DFT results

CsLuGeS₄ [R3̄, #148] by r2SCAN+rVV10 -> calculated bandgap 1.59 eV
AgZn2InTe4 [I-42m] by HSE06 -> calculated bandgap 1.47 eV
CsBa3SiCl3 [Pm-3m] by r2SCAN -> calculated bandgap 0.00 eV
CuB₃As₂S₂ [P4̄m2, #115] by HSE06 -> calculated bandgap 1.24 eV
KNaAl₂H₈ [R3̄, #148] by GW (G0W0@r2SCAN) -> calculated bandgap 8.14 eV
TlCuSe [P4/nmm, #129] by HSE06 -> calculated bandgap 0.81 eV; vs expt.: TlCuSe (P4/nmm): band gap = 0.56 eV (polycrystal, doped, Arrhenius fit of Hall carrier density)
sodium bismuth titanate [R3, #146] by an optimally tuned hybrid with spin-orbit coupling -> calculated bandgap 3.88 eV; vs expt.: Na0.5Bi0.5TiO3 (alloy, R3c): optical gap = 3.03 eV (ceramic, UV-visible)
Rb₃Mn₄F₁₂ [P4/mmm, #123] by r2SCAN -> calculated bandgap 0.00 eV
ScHf₂TiN₅ [Cm, #8] by HSE06 -> calculated bandgap 1.98 eV
Li2BaSiSe4 [Ama2] by HSEsol -> calculated bandgap 3.50 eV; vs expt.: Li2BaSiSe4 (tetragonal, I-42m): band gap = 2.47 eV
RbAgSe [P6₃/mmc, #194] by DD-RSH-CAM with spin-orbit coupling -> calculated bandgap 1.58 eV
silver bismuth sulfide [P3₁21, #152] by r2SCAN+rVV10 -> calculated bandgap 1.10 eV; vs expt.: AgBiS2 (alloy, Fm-3m): band gap = 0.98 eV (295 K, UV-Vis-NIR absorption)
RbLuSn [P4/nmm, #129] by r2SCAN -> calculated bandgap 0.92 eV
GdHg2In5 [I4/mmm] by r2SCAN -> calculated bandgap 0.00 eV
LaFeH7 [R3m], start: HSE06 by GW (G0W0@HSE06) -> calculated bandgap 3.33 eV
Sr₂LuTaO₆ [R3̄, #148] by HSE06 -> calculated bandgap 5.44 eV
half-Heusler LuPdBi [F4̄3m, #216] by HSE06 -> calculated bandgap 0.00 eV
CuZnPS4 [I-4] by HSE06 -> calculated bandgap 3.23 eV
Gd₆PdGa₃ [Amm2, #38] by r2SCAN -> calculated bandgap 0.00 eV
magnesium hydroxide [Pna2₁, #33] by r2SCAN+D3 -> calculated bandgap 5.22 eV
SrBe(CN₂)₂ [I4̄2d, #122] by DD-r2SCANH with spin-orbit coupling -> calculated bandgap 6.91 eV
Sc2SnF8 [Immm] by HSE06 -> calculated bandgap 5.27 eV
lithium thioindate [Cm, #8] by DD-RSH-CAM with spin-orbit coupling -> calculated bandgap 3.32 eV; vs expt.: LiInS2 (orthorhombic wurtzite-type (beta-NaFeO2 type), Pna21): band gap = 3.72 eV (single crystal, 80 K, optical absorption edge)
Th₂O₂NH [P4̄m2, #115] by HSE06 -> calculated bandgap 2.92 eV
thallium lead iodide [Cmcm, #63] by HSE06 -> calculated bandgap 2.83 eV; vs expt.: band gap = 2.23 eV (powder, 295 K, diffuse reflectance)
sodium lutetium tungstate [I4̄m2, #119] by HSE06 -> calculated bandgap 5.60 eV
β-zirconium nitride chloride by HSE06 -> calculated bandgap 2.73 eV; vs expt.: band gap = 3.0 eV
Cs2ThCl6 [P-3m1] by HSE06 -> calculated bandgap 6.41 eV
Na₄CoO₄ [Cmcm, #63] by r2SCAN -> calculated bandgap 1.53 eV
KY2CuTe4 [Cmcm] by HSE06 -> calculated bandgap 1.25 eV
AgAu2I3 [Cmc21] by HSE06 -> calculated bandgap 2.49 eV
lead fluoride [P6̄2m, #189] by HSE06 -> calculated bandgap 4.38 eV; vs expt.: PbF2 (phase not stated): band gap = 5.8 eV (300 K)